Simulation summary

Zr2TiS4Se2 (P3m1) / SevenNet-l3i5+D3(BJ) (machine-learned potential) / volume per atom 21.6 Å3/atom
trigonal PoBiBr (P3m1) / HSE06+D3 / volume per atom 35.9 Å3/atom
SrCo4P3 (P4/mmm) / LDA (VWN) / electronic DOS in a window of about ±0.2 eV centered on the Fermi energy 0.471 states/eV per atom
tetragonal Tl2TeCl4Br2 (I4/mmm) / LDA / hole effective mass mh* harmonically averaged over directions 3.380 m0
Al3BN2Sb2 (Pm) / HSE06+D3(BJ) / volume per atom 15.2 Å3/atom
tetragonal MnFeCo3Ni3 (P4mm) / optB88-vdW / net spin moment 1.30 μB/atom
LaAg3Al2 (P6/mmm) / vdW-DF-cx / electronic DOS in a window of about ±0.2 eV centered on the Fermi energy 0.536 states/eV per atom
triclinic C18H10Cl2O2S2 (P-1), external pressure of 1 GPa / r2SCAN50 / calculated band gap 4.29 eV [experiment: C18H10Cl2O2S2 (P-1) at ambient pressure: optical gap = 2.08 eV (295 K, optical spectroscopy)]
monoclinic Ir4In3Pb3 (P2/m) / SCAN (remark: doubtful: it includes the strain energy of another functional's geometry) / E_f 0.14 eV/atom
Mg3MoN4 (Pmn21), +1.5% biaxial strain in the (010) plane / HSE06 / calculated minimum vertical band gap 4.425 eV / E_strain 3.485 meV per atom / average in-plane normal stress (+ tensile, − compressive) 3.039 GPa
rhombohedral CaInI3 (R3m) / PBEsol / ⟨ε∞⟩ 4.034 / long-wavelength index of refraction (isotropic average) 2.009 / Δn (ne − no) -0.015
rhombohedral InAl3Sb2As2 (R3m), under biaxial strain of -0.75% in the (0001) plane / HSE06 / volume per atom 27.0 Å3/atom
orthorhombic In2S2Te (Immm) / LDA (remark: doubtful: it includes the strain energy of another functional's geometry) / E_f -0.41 eV/atom
Ta3Ru4Cu (Pmmm), -2% uniaxial strain along [001] / r²SCAN / d_max from Ta to its first coordination shell 3.272 Å / mean transverse strain ε_trans 0.684 %
IrSbTe (P21/c) / LDA / electronic DOS in a window of about ±0.4 eV centered on the Fermi energy 0.104 states/eV per atom
magnesium chloride (MgCl2), 2D sheet, strained +0.5% along both in-plane axes / WC (remark: without LO-TO splitting) / highest phonon wavenumber at q = 0 (without LO–TO splitting) 404 cm-1
orthorhombic InGaSbAs (Pmm2) / r²SCAN / E_f -0.29 eV/atom
orthorhombic CuAgNi2Al2 (Amm2) / MACE-MPA-0 (machine-learned potential) (remark: doubtful: it relaxed to a cell whose proportions differ from the given one's by over 8%; without LO-TO splitting) / highest phonon wavenumber at q = 0 (without LO–TO splitting) 305 cm-1
Pd3Au2In2 (C2/m) / r²SCAN / volume per atom 17.2 Å3/atom
orthorhombic scandium digermanide (ScGe2) (Cmcm), under biaxial strain of -2.4% in the (001) plane / r²SCAN / electronic DOS in a window of about ±0.2 eV centered on the Fermi energy 0.351 states/eV per atom / E_strain 11.26 meV per atom / average in-plane normal stress (+ tensile, − compressive) -4.314 GPa
FeCoNi (Amm2) / SevenNet-l3i5 (machine-learned potential) / minimum optical phonon frequency ω_min at the Γ point (imaginary modes negative) 116.7 cm-1
tetragonal AgAuZnSiS4 (I-4), under biaxial strain of -1% in the (001) plane / r²SCAN / CBM effective mass 0.20 m0
monoclinic K2In2S3Te (C2), under biaxial strain of +1% in the (010) plane / r²SCAN / volume per atom 32.4 Å3/atom
BaZnC2O6 (R-3m) / r²SCAN / volume per atom 12.2 Å3/atom